DFT results

[PBEsol] cubic sodium monoxide (Na2O) in Fm-3m: modulus of rigidity (Hill average) = 31.84 GPa, aggregate Young's modulus Y (VRH) = 78.42 GPa, elastic stiffness c11 = 107.4 GPa, elastic stiffness c12 = 19.30 GPa, elastic stiffness c44 = 25.57 GPa
[PBEsol] fluorite CdF2 in Fm-3m, on the lattice of HgF2: modulus of rigidity (Hill average) = 19.91 GPa, aggregate Young's modulus Y (VRH) = 54.59 GPa, elastic stiffness c11 = 138.9 GPa, elastic stiffness c12 = 36.14 GPa, elastic stiffness c44 = 9.22 GPa [experiment: unstrained CdF2 (Fm-3m): shear modulus 33 GPa, C11 182.7 GPa; unstrained CdF2 (fluorite, Fm-3m): C12 66.2 GPa (single crystal, 295 K), C44 22 GPa (single crystal, 295 K)]
[PBEsol] trigonal GaBP2 in P3m1, (0001) biaxial strain, ε = +1%: modulus of rigidity (Hill average) = 79.10 GPa, aggregate Young's modulus Y (VRH) = 189.6 GPa, elastic stiffness c11 = 204.7 GPa, elastic stiffness c12 = 46.59 GPa, elastic stiffness c13 = 37.79 GPa
[PBEsol] tetragonal Sc2GaN3 (scandium gallium nitride) in I4/mmm, -4.5% [001] uniaxial strain: modulus of rigidity (Hill average) = 147.1 GPa, aggregate Young's modulus Y (VRH) = 361.5 GPa, elastic stiffness c11 = 377.5 GPa, elastic stiffness c12 = 58.58 GPa, elastic stiffness c13 = 165.5 GPa
[PET-OMAD-S (machine-learned potential)] cubic Ca4Se3S in Pm-3m: modulus of rigidity (Hill average) = 34.36 GPa, aggregate Young's modulus Y (VRH) = 84.52 GPa, max. Γ phonon freq. (computed cell) = 206.7 cm-1, excess enthalpy over a mechanical mixture of Fm-3m CaS and Fm-3m CaSe = 11.12 meV/atom, ν (Hill average) = 0.230, polycrystalline P-wave velocity = 5.191 km/s
[LDA] galena (lead monosulfide): modulus of rigidity (Hill average) = 34.44 GPa, aggregate Young's modulus Y (VRH) = 87.85 GPa, elastic stiffness c11 = 160.7 GPa, elastic stiffness c12 = 17.44 GPa, elastic stiffness c44 = 20.07 GPa, max. Γ phonon freq. (computed cell) = 129.2 cm-1 [experiment: shear modulus 34.3 GPa (isotropic-solid value), Young's modulus 83.3 GPa (galena, isotropic mean value for mineral), C11 124 GPa (300 K), C12 29.8 GPa (300 K), C44 25 GPa (single crystal)]
[PBEsol] zinc-blende cadmium(II) selenide in F-43m: modulus of rigidity (Hill average) = 15.61 GPa, aggregate Young's modulus Y (VRH) = 42.62 GPa, elastic stiffness c11 = 64.56 GPa, elastic stiffness c12 = 46.55 GPa, elastic stiffness c44 = 22.56 GPa, max. Γ phonon freq. (computed cell) = 183.5 cm-1 [experiment: CdSe (F-43m): Young's modulus 53 GPa (film, on GaSb (211)B substrate, nanoindentation); CdSe (P63mc): shear modulus 15 GPa (polycrystal, 298 K)]
[PBE] tetragonal B2AsN in P-4m2: modulus of rigidity (Hill average) = 167.9 GPa, aggregate Young's modulus Y (VRH) = 390.6 GPa, max. Γ phonon freq. (computed cell) = 940.0 cm-1, excess enthalpy over a mechanical mixture of F-43m BN and F-43m BAs = 724.9 meV/atom, ν (Hill average) = 0.163, polycrystalline P-wave velocity = 9.385 km/s
[SevenNet-0 (machine-learned potential)] tetragonal VZrTiN3 (vanadium zirconium titanium nitride) in I4mm: modulus of rigidity (Hill average) = 94.50 GPa, aggregate Young's modulus Y (VRH) = 252.0 GPa, elastic stiffness c11 = 419.5 GPa, elastic stiffness c12 = 282.8 GPa, elastic stiffness c13 = 135.9 GPa, elastic stiffness c33 = 363.9 GPa
[PET-OMAD-S (machine-learned potential)] ferroelectric LiNbO3 in R3c, at 4 GPa: modulus of rigidity (Hill average) = 71.91 GPa, aggregate Young's modulus Y (VRH) = 181.8 GPa, elastic stiffness c11 = 222.3 GPa, elastic stiffness c12 = 65.90 GPa, elastic stiffness c13 = 86.73 GPa, elastic stiffness c33 = 235.5 GPa [experiment: LiNbO3 (R3c) at ambient pressure: shear modulus 68 GPa, Young's modulus 170 GPa, C11 203 GPa (single crystal, constant field), C13 75 GPa (single crystal, constant field), C33 242 GPa (single crystal, 298 K); LiNbO3 (trigonal, R3c) at ambient pressure: C12 53 GPa (single crystal, 298 K)]
[PET-OMAD-S (machine-learned potential)] Ta2Si in I4/mcm: modulus of rigidity (Hill average) = 90.96 GPa, aggregate Young's modulus Y (VRH) = 235.7 GPa, elastic stiffness c11 = 292.9 GPa, elastic stiffness c12 = 155.9 GPa, elastic stiffness c13 = 142.5 GPa, elastic stiffness c33 = 263.9 GPa
[PET-OMAD-S (machine-learned potential)] HfTiH4 in P4/mmm (remark: doubtful: it relaxed to a cell whose proportions differ from the given one's by over 8%): modulus of rigidity (Hill average) = 17.60 GPa, aggregate Young's modulus Y (VRH) = 50.71 GPa, max. Γ phonon freq. (computed cell) = 1505 cm-1, excess enthalpy over a mechanical mixture of I4/mmm TiH2 and I4/mmm HfH2 = 3.761 meV/atom, ν (Hill average) = 0.441, polycrystalline P-wave velocity = 4.505 km/s
[PBEsol] cubic aluminum monophosphide: modulus of rigidity (Hill average) = 45.88 GPa, aggregate Young's modulus Y (VRH) = 117.1 GPa, elastic stiffness c11 = 128.3 GPa, elastic stiffness c12 = 66.47 GPa, elastic stiffness c44 = 59.77 GPa, max. Γ phonon freq. (computed cell) = 433.9 cm-1
[GFN1-xTB (tight binding)] cubic Al4As3P in P-43m: modulus of rigidity (Hill average) = 30.47 GPa, aggregate Young's modulus Y (VRH) = 79.60 GPa, max. Γ phonon freq. (computed cell) = 386.3 cm-1, excess enthalpy over a mechanical mixture of F-43m AlP and F-43m AlAs = -20.07 meV/atom, ν (Hill average) = 0.306, hardness (Vickers, empirical estimate) = 4.600 GPa
[PBEsol] zinc-blende beryllium monosulfide in F-43m: modulus of rigidity (Hill average) = 66.28 GPa, aggregate Young's modulus Y (VRH) = 162.1 GPa, elastic stiffness c11 = 160.7 GPa, elastic stiffness c12 = 66.07 GPa, elastic stiffness c44 = 83.05 GPa
[PBEsol] tetragonal HgPbF4 (mercury lead fluoride) in P4/mmm: modulus of rigidity (Hill average) = 12.48 GPa, aggregate Young's modulus Y (VRH) = 35.78 GPa, max. Γ phonon freq. (computed cell) = 345.7 cm-1, ν (Hill average) = 0.433
[PET-OMAD-S (machine-learned potential)] C49 zirconium disilicide: modulus of rigidity (Hill average) = 93.71 GPa, aggregate Young's modulus Y (VRH) = 225.4 GPa, ν (Hill average) = 0.203, polycrystalline P-wave velocity = 7.088 km/s, S-wave velocity of the polycrystalline material = 4.327 km/s, elastic Debye temperature θD = 561.1 K [experiment: Young's modulus 270 GPa (orthorhombic), Poisson's ratio 0.22, Debye temperature 678 K]
[PET-OMAD-S (machine-learned potential)] Ge3Si in P-4m2: modulus of rigidity (Hill average) = 42.72 GPa, aggregate Young's modulus Y (VRH) = 106.5 GPa, elastic stiffness c11 = 134.6 GPa, elastic stiffness c12 = 26.77 GPa, elastic stiffness c13 = 49.32 GPa, elastic stiffness c33 = 110.4 GPa
[LDA] cubic Pb4Te3Se in Pm-3m: modulus of rigidity (Hill average) = 29.86 GPa, aggregate Young's modulus Y (VRH) = 75.10 GPa, ν (Hill average) = 0.258, polycrystalline P-wave velocity = 3.292 km/s, S-wave velocity of the polycrystalline material = 1.881 km/s, elastic Debye temperature θD = 196.5 K
[PET-OMAD-S (machine-learned potential)] cubic Zn3CdSe4 (zinc cadmium selenide) in P-43m: modulus of rigidity (Hill average) = 24.81 GPa, aggregate Young's modulus Y (VRH) = 65.28 GPa, max. Γ phonon freq. (computed cell) = 209.6 cm-1, excess enthalpy over a mechanical mixture of F-43m ZnSe and F-43m CdSe = 11.31 meV/atom, ν (Hill average) = 0.316, polycrystalline P-wave velocity = 4.106 km/s
[PBEsol] cubic Si4GeC3 in P-43m: modulus of rigidity (Hill average) = 106.5 GPa, aggregate Young's modulus Y (VRH) = 261.9 GPa, max. Γ phonon freq. (computed cell) = 650.4 cm-1, excess enthalpy over a mechanical mixture of F-43m SiC and F-43m SiGe = 388.9 meV/atom, ν (Hill average) = 0.230, hardness (Vickers, empirical estimate) = 16.08 GPa
[PBEsol] fluorite-type SnO2 in Fm-3m: modulus of rigidity (Hill average) = 63.06 GPa, aggregate Young's modulus Y (VRH) = 171.9 GPa, total energy with respect to the rutile-type structure = 219.9 meV/atom, ν (Hill average) = 0.363, density of states within about 0.2 eV of the Fermi energy = 0.010 states/eV per atom [experiment: SnO2 (P42/mnm): shear modulus 98 GPa (polycrystal, ultrasonic), Young's modulus 263 GPa (298 K), Poisson's ratio 0.29 (single crystal, Voigt-Reuss-Hill average of ultrasonic elastic constants)]
[PBEsol] cubic barium metastannate: modulus of rigidity (Hill average) = 97.19 GPa, aggregate Young's modulus Y (VRH) = 240.4 GPa, elastic stiffness c11 = 285.0 GPa, elastic stiffness c12 = 85.76 GPa, elastic stiffness c44 = 95.59 GPa [experiment: shear modulus 99.9 GPa (cubic, ceramic), Young's modulus 244 GPa (powder, ultrasonic pulse-echo)]
[PET-OMAD-S (machine-learned potential)] tetragonal CaNi2Si2 (calcium nickel silicide) in I4/mmm: modulus of rigidity (Hill average) = 51.61 GPa, aggregate Young's modulus Y (VRH) = 133.6 GPa, elastic stiffness c11 = 188.0 GPa, elastic stiffness c12 = 41.47 GPa, elastic stiffness c13 = 86.94 GPa, elastic stiffness c33 = 169.1 GPa
[PET-OMAD-S (machine-learned potential)] orthorhombic SrCaZnN2 (strontium calcium zinc nitride) in Cmcm: modulus of rigidity (Hill average) = 37.48 GPa, aggregate Young's modulus Y (VRH) = 96.46 GPa, max. Γ phonon freq. (computed cell) = 672.1 cm-1, excess enthalpy over a mechanical mixture of I4/mmm Ca2ZnN2 and I4/mmm Sr2ZnN2 = 22.77 meV/atom, ν (Hill average) = 0.287, polycrystalline P-wave velocity = 5.412 km/s
[PBEsol] trigonal InGa2N3 (indium gallium nitride) in P3m1: modulus of rigidity (Hill average) = 79.67 GPa, aggregate Young's modulus Y (VRH) = 205.6 GPa, elastic stiffness c11 = 286.6 GPa, elastic stiffness c12 = 102.4 GPa, elastic stiffness c13 = 87.48 GPa
[PET-OMAD-S (machine-learned potential)] zinc-blende BeSe in F-43m: modulus of rigidity (Hill average) = 51.32 GPa, aggregate Young's modulus Y (VRH) = 125.6 GPa, elastic stiffness c11 = 124.0 GPa, elastic stiffness c12 = 51.49 GPa, elastic stiffness c44 = 64.80 GPa, ν (Hill average) = 0.223
[PET-OMAD-S (machine-learned potential)] half-Heusler ScAuSn in F-43m: modulus of rigidity (Hill average) = 43.73 GPa, aggregate Young's modulus Y (VRH) = 113.6 GPa, elastic stiffness c11 = 135.2 GPa, elastic stiffness c12 = 73.78 GPa, elastic stiffness c44 = 55.38 GPa, ν (Hill average) = 0.299
[PET-OMat-S (machine-learned potential)] cubic Hf3ZrN4 (hafnium zirconium nitride) in Pm-3m: modulus of rigidity (Hill average) = 133.8 GPa, aggregate Young's modulus Y (VRH) = 340.9 GPa, elastic stiffness c11 = 513.3 GPa, elastic stiffness c12 = 120.9 GPa, elastic stiffness c44 = 103.1 GPa, ν (Hill average) = 0.274
[EAM (force field)] monoclinic intermetallic CuAl5 in P2/m: modulus of rigidity (Hill average) = 35.74 GPa, aggregate Young's modulus Y (VRH) = 95.09 GPa, ν (Hill average) = 0.330, polycrystalline P-wave velocity = 6.381 km/s, S-wave velocity of the polycrystalline material = 3.212 km/s, elastic Debye temperature θD = 426.9 K
[PBEsol] tetragonal ZnHgTe2 (zinc mercury telluride) in P-4m2: modulus of rigidity (Hill average) = 18.08 GPa, aggregate Young's modulus Y (VRH) = 47.96 GPa, max. Γ phonon freq. (computed cell) = 171.8 cm-1, excess enthalpy over a mechanical mixture of F-43m ZnTe and F-43m HgTe = 12.12 meV/atom, ν (Hill average) = 0.327, polycrystalline P-wave velocity = 3.177 km/s
[PET-OMAD-S (machine-learned potential)] rhombohedral Mg2PI in R-3m: modulus of rigidity (Hill average) = 25.23 GPa, aggregate Young's modulus Y (VRH) = 64.09 GPa, elastic stiffness c11 = 103.7 GPa, elastic stiffness c12 = 28.35 GPa, elastic stiffness c13 = 21.43 GPa, elastic stiffness c33 = 74.94 GPa